Calculated properties

formula & space group & case & functional & computed E$_{g}$ [eV] & experiment \\
\hline
Sn$_{4}$Co & Ccce, No. 68 & - & GGA-PBEsol & 0.00 & - \\
TaHfB$_{4}$ & Pmmm, No. 47 & - & WC & 0.00 & - \\
ZnSn$_{2}$PbSe$_{2}$S$_{2}$ & Cm, No. 8 & - & HSE & 1.41 & - \\
Al$_{2}$In$_{3}$Hf$_{3}$ & P$\bar{6}$2m, No. 189 & - & HSE & 0.00 & - \\
Zn$_{2}$CdMgS$_{4}$ & I$\bar{4}$2m, No. 121 & +0.75% axial strain in the [110] direction & DD-PBE0 & 3.50 & - \\
Ga$_{2}$SeTe$_{2}$ & Imm2, No. 44 & (001) biaxial strain, ε = +2% & HSE & 1.85 & unstrained Ga2SeTe2 (defect zincblende, vacancies without long-range order, F-43m): band gap 1.27 eV (optical transmission and reflectance) \\
Au$_{3}$AsSe$_{4}$ & P$\bar{4}$3m, No. 215 & at the lattice parameters of Ag$_{3}$AsSe$_{4}$ & HSEsol & 0.00 & - \\
MgS & R3m & - & HISS & 5.09 & - \\
Rh$_{3}$P$_{3}$ICl$_{5}$ & P31m, No. 157 & - & M08-HX & 4.89 & - \\
Zr3Ir2RhAl3 & P-62m & - & HSE & 0.00 & - \\
Sc$_{2}$Sr$_{2}$O$_{5}$ & C2/m, No. 12 & at 5 gigapascals & GGA-PBEsol & 3.22 & - \\
SbAsTeSe$_{2}$ & Cm, No. 8 & - & ωB97X & 4.28 & - \\